{"formula": "NaH3Co2Mo2O10", "sg": "C2/m", "xc": "HSEsol", "calculated largest gap near E_F [eV]": 3.885, "calculated HOMO-LUMO energy gap ΔE_HL [eV]": 3.885, "largest on-site spin moment [μB]": 2.704}
{"formula": "Mg4CdZnS6", "sg": "P2/m", "case": "Ag substituting for Cd, 1 in 4", "xc": "HISS", "calculated largest gap near E_F [eV]": 1.580, "calculated HOMO-LUMO energy gap ΔE_HL [eV]": 0.928, "net μ_spin per cell [μB]": 1, "largest on-site spin moment [μB]": 0.299}
{"formula": "MgCdZn2Te4", "sg": "I-4", "case": "neutral Cd antisite on the Zn site (site 1 of 2), 40-atom cell", "xc": "HSE06 hybrid DFT", "calculated largest gap near E_F [eV]": 2.291, "calculated HOMO-LUMO energy gap ΔE_HL [eV]": 2.291}
{"formula": "half-Heusler ZrPdGe", "sg": "F-43m", "case": "Nb substituting for Zr, 1 in 8", "xc": "r2SCAN meta-GGA", "calculated largest gap near E_F [eV]": 0.823, "calculated HOMO-LUMO energy gap ΔE_HL [eV]": 0.000}
{"formula": "chalcopyrite silver aluminum selenide", "case": "Pd dopant on an Ag site, 1 in 10", "xc": "TASK", "remark": "doubtful", "calculated largest gap near E_F [eV]": 1.524, "measured": "undoped AgAlSe2 (chalcopyrite, I-42d): band gap = 2.55 eV"}
{"formula": "antifluorite lithium oxide", "case": "Re dopant on a Li site, 1 in 32", "xc": "CAM-B3LYP", "remark": "doubtful", "calculated largest gap near E_F [eV]": 4.961, "measured": "undoped Li2O (Fm-3m): band gap = 8.0 eV (single crystal)"}
{"formula": "LaBiO4", "sg": "P21/c", "case": "Ge substituting for Bi, 1 in 4", "xc": "HSE06 hybrid DFT", "remark": "doubtful", "calculated largest gap near E_F [eV]": 2.283}
{"formula": "H2InAsO5", "sg": "P-1", "case": "Zn dopant on an In site, 1 in 4", "xc": "GW (G0W0 from r2SCAN)", "remark": "doubtful", "calculated largest gap near E_F [eV]": 2.686}
{"formula": "Sr2OTe", "sg": "P4/nmm", "case": "I dopant on a Te site, 1 in 8", "xc": "HSE06 hybrid DFT", "calculated largest gap near E_F [eV]": 2.732, "calculated HOMO-LUMO energy gap ΔE_HL [eV]": 0.000}
{"formula": "Cd4ZnS4Te", "sg": "Cm", "case": "neutral S monovacancy (site 4 of 4), 30-atom cell", "xc": "HSE06 hybrid DFT", "remark": "doubtful", "calculated largest gap near E_F [eV]": 0.503}
{"formula": "Cd2SSe", "sg": "Pm", "case": "Cu substituting for Cd (site 1 of 6), 1 in 12", "xc": "r2SCAN+D3(BJ)-ATM", "remark": "doubtful: the moment doesn't fit the electron count, so bands are partly filled on this k-mesh", "calculated largest gap near E_F [eV]": 0.816, "calculated HOMO-LUMO energy gap ΔE_HL [eV]": 0.000}
{"formula": "indium monotelluride", "sg": "C2/m", "case": "Sn dopant on an In site (site 2 of 3), 1 in 18", "xc": "OFR2", "calculated largest gap near E_F [eV]": 0.397, "calculated HOMO-LUMO energy gap ΔE_HL [eV]": 0.000, "measured": "undoped InTe (I4/mcm): band gap = 0.22 eV (polycrystal, optical absorption)"}
{"formula": "InAlAsSb", "sg": "Cm", "xc": "r2SCAN meta-GGA", "calculated largest gap near E_F [eV]": 0.430, "calculated HOMO-LUMO energy gap ΔE_HL [eV]": 0.430}
{"formula": "Ba2CdH6", "sg": "I4/mmm", "xc": "evGW@r2SCAN", "calculated largest gap near E_F [eV]": 2.515, "calculated HOMO-LUMO energy gap ΔE_HL [eV]": 2.515}
{"formula": "Th2N2S", "sg": "P-3m1", "xc": "DD-RSH-CAM", "calculated largest gap near E_F [eV]": 2.757, "calculated HOMO-LUMO energy gap ΔE_HL [eV]": 2.757}
{"formula": "Sn5S6Se4", "sg": "P3m1", "case": "neutral Sn monovacancy (site 1 of 5), 45-atom cell", "xc": "HSE06+D3(BJ)", "calculated largest gap near E_F [eV]": 0.783, "calculated HOMO-LUMO energy gap ΔE_HL [eV]": 0.783, "measured": "undoped SnS1.2Se0.8 (alloy, P-3m1): band gap = 1.71 eV (300 K, piezoreflectance)"}
{"formula": "K2AgBi", "sg": "Cmcm", "case": "Sn dopant on a Bi site, 1 in 8", "xc": "HSE12", "remark": "doubtful", "calculated largest gap near E_F [eV]": 0.876, "calculated HOMO-LUMO energy gap ΔE_HL [eV]": 0.876}
{"formula": "Sr2Bi2O2Te3", "sg": "C2/m", "xc": "evGW@r2SCAN", "calculated largest gap near E_F [eV]": 1.717, "calculated HOMO-LUMO energy gap ΔE_HL [eV]": 1.717}
{"formula": "InGaSe2", "sg": "R3m", "case": "Al dopant on a Ga site (site 1 of 2), 1 in 8", "xc": "CAM-B3LYP", "calculated largest gap near E_F [eV]": 3.684, "calculated HOMO-LUMO energy gap ΔE_HL [eV]": 3.684}
{"formula": "CaInAlF6", "sg": "P312", "case": "La dopant on a Ca site, 1 in 6", "xc": "HSEsol", "calculated largest gap near E_F [eV]": 4.049, "calculated HOMO-LUMO energy gap ΔE_HL [eV]": 0.845, "net μ_spin per cell [μB]": 1, "largest on-site spin moment [μB]": 0.088}
{"formula": "NbCl2BrI", "sg": "Immm", "case": "neutral Cu interstitial defect, 30-atom cell", "xc": "HISS", "calculated largest gap near E_F [eV]": 1.028, "calculated HOMO-LUMO energy gap ΔE_HL [eV]": 0.973, "net μ_spin per cell [μB]": 1, "largest on-site spin moment [μB]": 0.343}
{"formula": "Rb2SeCl6", "sg": "Fm-3m", "case": "neutral Rb monovacancy, 36-atom cell", "xc": "r2SCAN+rVV10", "calculated largest gap near E_F [eV]": 2.503, "calculated HOMO-LUMO energy gap ΔE_HL [eV]": 0.000}
{"formula": "Ga7AlP4As4", "sg": "R3m", "xc": "SCAN+rVV10", "calculated largest gap near E_F [eV]": 1.343, "calculated HOMO-LUMO energy gap ΔE_HL [eV]": 1.343}
{"formula": "Cd2HgZn5S8", "sg": "Cm", "xc": "HSE06 hybrid DFT", "calculated largest gap near E_F [eV]": 2.394, "calculated HOMO-LUMO energy gap ΔE_HL [eV]": 2.394}